Calculated properties

Task: estimate the r²SCAN result for Ag2Zn2Ga5 (P-1).
Answer: volume 17.3 Å³/atom

Task: estimate the r2SCAN+U result for NaNpO$_{5}$C (Pmn2$_{1}$).
Answer: volume 14.2 Å³/atom
As measured, NaNpO5C (Pmn21) has a volume of 14.16 Å³/atom (diffraction).